Simulation summary

AlCr2VO6 (R3); r2SCAN+rVV10; largest local moment: 2.35 μ_B; saturation magnetic polarisation Js: 0.25 T; FM stabilisation energy against the most favourable competing order: -47 meV per magnetic atom
alpha-Na₂Ti₃Cl₈; r2SCAN; mean atomic volume: 24 Å^3/atom [observed: volume = 24.20 Å³/atom (diffraction)]
Bi2Se3 (C2/m); r2SCAN+D4; mean atomic volume: 29 Å^3/atom [observed: Bi2Se3 (R-3m): volume = 28.38 Å³/atom (diffraction)]
monoclinic KAgV₂O₆ (C2/c); r2SCAN; calculated density: 3.81 g/cc; formation energy with respect to competing phases: -9 meV/atom; atomisation energy per atom: 5.22 eV/atom
orthorhombic LiBaVS₄ (Ama2); PBE; formation energy: -1.3 eV/atom
orthorhombic Fr₃AuSn₄ (Imm2); r2SCAN; magnetic moment per atom: 0.0 μB per atom
tetragonal KBa₂VS₅ (I4/mcm); PBE; magnetic moment per atom: 0.0 μB per atom
LiZnAs (P4/nmm); r2SCAN+rVV10; magnetic moment per atom: 0.0 μB per atom
hexagonal Gd₃PdAg₂Al₃ (P6̄2m); r2SCAN; magnetic moment per atom: 2.6 μB per atom
rhombohedral MgTiN₂ (R3̄m); PBE; magnetic moment per atom: 0.0 μB per atom
MoSi2O5(AsO4) (Ccce); r2SCAN+U; mean atomic volume: 13 Å^3/atom
tetragonal Li₂YInO₄ (I4̄m2); DD-r2SCANH with spin-orbit coupling; calculated band gap Eg: 5.3 eV
orthorhombic gallium(III) oxide (Pbcn), without spin polarization; r2SCAN+U; calculated density: 6.63 g/cc [observed: Ga2O3 (hexagonal): density = 6440 kg/m³]
L21 CeCu₂In; PBE; rigidity modulus: 37.9 GPa; modulus of elasticity in tension: 98 GPa
W2NiBe2Si (Cmcm); r2SCAN; formation energy: -0.4 eV/atom
orthorhombic LiMnSi₂O₆ (Cmce); r2SCAN+U+rVV10; calculated band gap Eg: 3.1 eV